DFT results

Task: estimate the HSE result for BiNa2Cs (space group No. 225) (using the CsNa2Sb cell parameters).
Answer: calculated band gap 0.70 eV

Q: What does optB86b-vdW give for CrTi2 (space group No. 63) (-0.5% (001) biaxial strain)?
A: The calculated band gap is 0.00 eV.

Task: estimate the GW (G0W0 from HSE06) result for CsRbSn2O3 (space group R-3m) (at 6 GPa).
Answer: calculated band gap 1.74 eV

Q: What does LAK give for SnBa3N (space group No. 221)?
A: The calculated band gap is 0.00 eV.

Task: estimate the LDA result for TlKH2Cl4 (space group No. 97).
Answer: calculated band gap 3.54 eV

Task: estimate the HSE03 result for BeCu2SiS4 (space group I-42m) (+3% biaxial strain in the (100) plane, other dimensions held).
Answer: calculated band gap 2.39 eV

Q: What does OFR2 give for zinc blende beryllium monosulfide (space group No. 216) (+1% (110) biaxial strain)?
A: The calculated band gap is 3.21 eV.
When unstrained BeS (F-43m) is measured, the band gap is 5.5 eV.

Q: What does rev-vdW-DF2 give for MgTiPt6 (space group P4/mmm)?
A: The calculated band gap is 0.00 eV.

Task: estimate the HSE result for ordered Sc0.2Al0.8N (space group No. 119).
Answer: calculated band gap 3.79 eV
In the lab, Sc0.2Al0.8N (alloy, P63mc) shows a band gap of 5.0 eV (film, absorption edge from spectroscopic ellipsometry).

Task: estimate the rev-vdW-DF2 result for CuP (space group No. 63).
Answer: calculated band gap 0.00 eV

Task: estimate the DD-r2SCANH result for Al2In3P4Sb (space group No. 44).
Answer: calculated band gap 1.42 eV

Q: What does GGA-PBEsol give for HgSr2Ge (space group No. 225)?
A: The calculated band gap is 0.00 eV.

Task: estimate the HSE result for GaInNa2Se4 (space group No. 82).
Answer: calculated band gap 2.57 eV

Task: estimate the rSCAN result for NiNbGe (space group No. 129) (using the ZrNiGe cell parameters).
Answer: calculated band gap 0.00 eV

Task: estimate the HISS result for BaLaNi2As2 (space group P-3m1).
Answer: calculated band gap 0.00 eV

Task: estimate the HSE result for Ag2KSbCl6 (space group No. 148).
Answer: calculated band gap 4.18 eV

Q: What does LDA give for Tl2NaKI4 (space group No. 10) (uniaxial [100] strain of -3%)?
A: The calculated band gap is 2.50 eV.

Task: estimate the HSE result for Ga4PAs2Sb (space group No. 82) ([110] axis strained by -3%, remaining dimensions unchanged).
Answer: calculated band gap 1.12 eV

Task: estimate the HSE result for InBiO2S (space group No. 99).
Answer: calculated band gap 2.67 eV

Q: What does evGW@r2SCAN give for Li6BiSb (space group P4/mmm) (1 + 1 superlattice)?
A: The calculated band gap is 1.07 eV.

Q: What does LDA give for GeClBr (space group No. 62)?
A: The calculated band gap is 2.58 eV.

Q: What does r2SCAN+rVV10 give for ordered Cd0.8Mg0.2S (space group No. 160)?
A: The calculated band gap is 1.74 eV.

Task: estimate the r²SCAN result for Pb3S2Se (space group No. 164).
Answer: calculated band gap 0.69 eV

Q: What does HSE give for wurtzite gallium mononitride (space group No. 186) (sheared by +3% between the [0001] and [1-100] axes)?
A: The calculated band gap is 3.12 eV.
As measured, unstrained GaN (wurtzite, P63mc) has a band gap of 3.44 eV (300 K).

Q: What does HSE give for Ti3Mo3C4N2 (space group P4mm)?
A: The calculated band gap is 0.00 eV.

Q: What does vdW-DF give for ZnCd4Se2Te3 (space group No. 160)?
A: The calculated band gap is 0.17 eV.

Task: estimate the DD-r2SCANH result for AlGaAsSb (space group No. 26).
Answer: calculated band gap 0.92 eV

Q: What does HISS give for ZrSnHf2Se8 (space group No. 156)?
A: The calculated band gap is 1.31 eV.

Q: What does AM05+U give for Zn3BeSeTe3 (space group No. 38)?
A: The calculated band gap is 1.43 eV.

Task: estimate the r²SCAN result for Ba4CdTe5 (space group I4/mmm).
Answer: calculated band gap 1.09 eV

Task: estimate the WC result for GaNi2Ti3 (space group No. 123).
Answer: calculated band gap 0.00 eV

Q: What does HSE give for BaLi4Sb2 (space group No. 166)?
A: The calculated band gap is 1.00 eV.